DFT results

Q: What does PBE give for 4H-silicon carbide (uniaxial [0001] strain of +2%) (remark: without LO-TO splitting)?
A: The highest optical phonon frequency at Γ is 865 1/cm.
In experiments on unstrained SiC (3-layer polytype, F-43m), the highest zone-centre phonon is 795 cm⁻¹ (Raman).

Task: estimate the MACE-MPA-0 (machine-learned potential) result for monoclinic AlGaO3.
Answer: formation energy per atom -2.6 eV atom⁻¹

Q: What does r²SCAN give for Pb3O2S (P-3m1, no. 164)?
A: The DOS within ~0.2 eV of E_F is 0.015 states/eV per atom.

Task: estimate the rSCAN result for TiSi3O8 (P2/m, no. 10) (remark: doubtful: it includes the strain energy of another functional's geometry).
Answer: formation energy per atom -3.0 eV atom⁻¹

Task: estimate the vdW-DF2 result for InNiCoZr2 (Cmmm, no. 65) (remark: doubtful: it includes the strain energy of another functional's geometry).
Answer: formation energy per atom -0.3 eV atom⁻¹

Q: What does GW (G0W0 from PBE) give for full-Heusler AlFe2Nb (+1.5% equibiaxial strain in (001))?
A: The calculated VBM–CBM gap is 0.0 eV.

Q: What does RPBE give for CuRb4PBr3 (P-6m2, no. 187) (pressure: 1 GPa)?
A: The net magnetization is 0.0 Bohr magnetons per atom.

Q: What does PET-OMat-S (machine-learned potential) give for Ti8Ge7C (F-43m, no. 216) (remark: without LO-TO splitting)?
A: The highest optical phonon frequency at Γ is 578 1/cm.

Q: What does PBE give for a 2D slab of SnZrS2Se2 (isotropic in-plane strain of +1%)?
A: The ionization potential (IP) is 6.3 eV.

Q: What does MACE-MPA-0 (machine-learned potential) give for NbSiC2 (P3m1, no. 156)?
A: The formation energy per atom is 0.0 eV atom⁻¹.

Q: What does r²SCAN give for MoNb (Cmm2, no. 35) (-1.5% (001) biaxial strain, out-of-plane dimension fixed)?
A: The DOS within ~0.2 eV of E_F is 0.614 states/eV per atom, the strain energy is 12.62 meV/atom and the mean in-plane normal stress in the tension-positive convention is -7.863 GPa.

Q: What does PW91 give for a 2D slab of SnGeRhVTe6 (isotropic in-plane strain of +4.8%)?
A: The net magnetization is 0.2 Bohr magnetons per atom.